Computed values

Within DFT-r2SCAN, Ti₃Co₂Cu (space group #123) (+3% biaxial strain in the (001) plane) (remark: doubtful) is found to have a unit cell dimension a of 3.105 angstrom, a unit-cell parameter c of 8.774 angstrom, a mass density of 6.380 g/cm^3, a mean nearest-neighbour distance of 2.626 angstrom, a shortest Co–X distance (X in the first shell) of 2.614 angstrom and a longest center-to-vertex distance in the Co coordination polyhedron of 2.645 angstrom. Within DFT-HSE06, MgAg₂SiSe₄ (space group #121) (+1.5% uniaxial strain along [001]) is found to have a unit cell dimension a of 5.748 angstrom, a unit-cell parameter c of 12.33 angstrom, a mass density of 4.761 g/cm^3, a mean nearest-neighbour distance of 2.424 angstrom, a shortest Se–X distance (X in the first shell) of 2.290 angstrom and a longest center-to-vertex distance in the Se coordination polyhedron of 2.666 angstrom. Within DFT-r2SCAN, half-Heusler TiCoAs (space group F-43m) is found to have a unit cell dimension a of 5.568 angstrom, a mass density of 6.993 g/cm^3, a mean nearest-neighbour distance of 2.411 angstrom, a shortest Co–X distance (X in the first shell) of 2.411 angstrom and a longest center-to-vertex distance in the Co coordination polyhedron of 2.411 angstrom. Within DFT-r2SCAN, YNbN₂ (space group #194) (+1.5% biaxial strain in the (0001) plane) is found to have a unit cell dimension a of 3.236 angstrom, a unit-cell parameter c of 10.98 angstrom, a mass density of 6.995 g/cm^3, a mean nearest-neighbour distance of 2.298 angstrom, a shortest Nb–X distance (X in the first shell) of 2.277 angstrom and a longest center-to-vertex distance in the Nb coordination polyhedron of 2.277 angstrom. Measurements on InN (P63mc) find a = 3.54, c = 5.71 Å (wurtzite) and a density of 6810 kg/m³ (wurtzite, 300 K). Within DFT-r2SCAN, wurtzite indium(III) nitride is found to have a unit cell dimension a of 3.551 angstrom, a unit-cell parameter c of 5.728 angstrom, a mass density of 6.839 g/cm^3, a mean nearest-neighbour distance of 2.163 angstrom, a shortest N–X distance (X in the first shell) of 2.163 angstrom and a longest center-to-vertex distance in the N coordination polyhedron of 2.173 angstrom. Within DFT-HSE06, CdHgZn₄Te₆ (space group #156) is found to have a unit cell dimension a of 4.431 angstrom, a unit-cell parameter c of 21.95 angstrom, a mass density of 5.962 g/cm^3 and a mean nearest-neighbour distance of 2.702 angstrom. Within DFT-r2SCAN, MgB₂C₂ (space group #58) (at 20 GPa) is found to have a unit cell dimension a of 4.468 angstrom, a b-axis length of 6.645 angstrom, a unit-cell parameter c of 2.715 angstrom, a mass density of 2.883 g/cm^3, a mean nearest-neighbour distance of 1.680 angstrom and a shortest Mg–X distance (X in the first shell) of 2.233 angstrom. Experiment gives BeSiN2 (wurtzite, P63mc) a density of 3.24 g/cm³ (calculated from lattice parameters, X-ray). Within DFT-r2SCAN, chalcopyrite beryllium silicon nitride is found to have a unit cell dimension a of 4.054 angstrom, a unit-cell parameter c of 8.120 angstrom, a mass density of 3.242 g/cm^3 and a mean nearest-neighbour distance of 1.749 angstrom. As measured, BaCaGa4O8 (Imm2) has a = 8.254, b = 9.208, c = 5.161 Å (293 K, diffraction, on the paper's own axes). Within DFT-r2SCAN, BaCaGa4O8 (space group Imm2) (at 15 GPa) is found to have a unit cell dimension a of 7.852 angstrom, a b-axis length of 8.890 angstrom, a unit-cell parameter c of 4.951 angstrom, a mass density of 5.614 g/cm^3, a mean nearest-neighbour distance of 1.901 angstrom and a shortest Ba–X distance (X in the first shell) of 2.645 angstrom. Within DFT-r2SCAN, Co₄AlIn₂Ge (space group #47) (+3% biaxial strain in the (001) plane) is found to have a unit cell dimension a of 3.092 angstrom, a b-axis length of 4.350 angstrom, a unit-cell parameter c of 8.277 angstrom, a mass density of 8.427 g/cm^3, a mean nearest-neighbour distance of 2.546 angstrom and a shortest Co–X distance (X in the first shell) of 2.473 angstrom. Within DFT-HSE06, ordered Cd₀.₄Zn₀.₆S₀.₂Se₀.₈ (space group #160) (-4.5% biaxial strain in the (11-20) plane) is found to have a unit cell dimension a of 4.022 angstrom, a unit-cell parameter c of 48.36 angstrom, a mass density of 5.426 g/cm^3, a mean nearest-neighbour distance of 2.419 angstrom, a shortest S–X distance (X in the first shell) of 2.299 angstrom and a longest center-to-vertex distance in the S coordination polyhedron of 2.504 angstrom. ordered In₀.₂₅Al₀.₇₅P₀.₅As₀.₅ (space group #160) (+1% biaxial strain in the (0001) plane) was studied in DFT-r2SCAN, where its unit cell dimension a equals 4.060 angstrom, its unit-cell parameter c equals 39.18 angstrom, its mass density equals 3.630 g/cm^3, its mean nearest-neighbour distance equals 2.421 angstrom, its shortest P–X distance (X in the first shell) equals 2.357 angstrom and its longest center-to-vertex distance in the P coordination polyhedron equals 2.520 angstrom. Within DFT-r2SCAN, RbK2InCl4 (space group P2/m) (+1.5% biaxial strain in the (001) plane) is found to have a unit cell dimension a of 7.918 angstrom, a b-axis length of 4.582 angstrom, a unit-cell parameter c of 7.763 angstrom, a mass density of 2.634 g/cm^3, a mean nearest-neighbour distance of 3.181 angstrom and a shortest In–X distance (X in the first shell) of 3.233 angstrom. Ge₄C (space group #160) (+2% biaxial strain in the (0001) plane) was studied in DFT-r2SCAN, where its unit cell dimension a equals 3.795 angstrom, its unit-cell parameter c equals 45.77 angstrom, its mass density equals 5.279 g/cm^3, its mean nearest-neighbour distance equals 2.201 angstrom, its shortest Ge–X distance (X in the first shell) equals 1.986 angstrom and its longest center-to-vertex distance in the Ge coordination polyhedron equals 2.453 angstrom. Measurements on Mg3BN3 (hexagonal, Mg3BN3(I), low-pressure phase, P63/mmc) find a density of 2.4 g/cm³ (calculated from lattice parameters). Mg₃BN₃ (magnesium boron nitride) (space group #123) (+3% biaxial strain in the (001) plane) was studied in DFT-r2SCAN, where its unit cell dimension a equals 3.169 angstrom, its unit-cell parameter c equals 7.764 angstrom, its mass density equals 2.678 g/cm^3, its mean nearest-neighbour distance equals 1.751 angstrom, its shortest Mg–X distance (X in the first shell) equals 1.995 angstrom and its longest center-to-vertex distance in the Mg coordination polyhedron equals 2.306 angstrom. When LiNbO3 (R3c) is measured, a = 5.15, c = 13.864 Å (single crystal, 298 K, congruent composition) and the density is 4.65 g/cm³ (trigonal). trigonal LN was studied in DFT-r2SCAN, where its unit cell dimension a equals 5.137 angstrom, its unit-cell parameter c equals 13.88 angstrom, its mass density equals 4.642 g/cm^3, its mean nearest-neighbour distance equals 1.913 angstrom, its shortest Nb–X distance (X in the first shell) equals 1.879 angstrom and its longest center-to-vertex distance in the Nb coordination polyhedron equals 2.136 angstrom.